First-principles data

monoclinic AuSb3O6 [#10]; DFT-PBEsol; lowest optical phonon at the zone centre (negative if imaginary): -100.3 cm⁻¹
tetragonal Ag2NiAu [#123], pressure: 3 GPa; DFT-r2SCAN; change in volume: -2.064 %
CrZn12 [Im-3]; DFT-HSE06 (remark: not the ground state; doubtful: it includes the strain energy of another functional's geometry); formation energy: 0.09 eV per atom
InGa3S4 [R3m], at 2 GPa; r2SCAN+D3(BJ); volume: 21.5 Å³ per atom
orthorhombic NbAg2 [#71]; DFT-r2SCAN; formation energy: 0.31 eV per atom
rhombohedral Sr3Sc4O9 [#146]; HLE16 (remark: doubtful); hole mass (harmonic mean over directions): 3.033 m_e
NbO2 [P63/mmc]; r2SCAN+D3(BJ); volume: 12.2 Å³ per atom [measured: NbO2 (I41/a): volume = 11.69 Å³/atom (diffraction)]
monoclinic Zr2Sn3Se10 [#12], uniaxial strain ε = +0.8% along [010]; r2SCAN+D3(BJ); longest distance from Zr to its first shell of neighbours: 2.773 Å; mean transverse strain: -0.197 %
ZrB12 [Fm-3m]; DFT-HSE06; volume: 7.7 Å³ per atom [measured: volume = 7.81 Å³/atom (140 K, diffraction)]
Ti2Rh2In [P4/mbm]; MACE-MPA-0 (machine-learned potential); elastic constant C44: 51.08 GPa; Poisson's ratio (Hill average): 0.328; longitudinal speed of sound in a polycrystal: 5.152 km/s; transverse speed of sound in a polycrystal: 2.610 km/s; elastic Debye temperature: 342.5 K
orthorhombic ZrS3 [#63], uniaxial strain ε = +1.5% along [001]; r2SCAN+D3(BJ); volume: 21.3 Å³ per atom
orthorhombic Co3PtAl4 [#47]; DFT-HSE06 (remark: doubtful: a missing or small moment may come from starting with too little spin, or none); formation energy: -0.57 eV per atom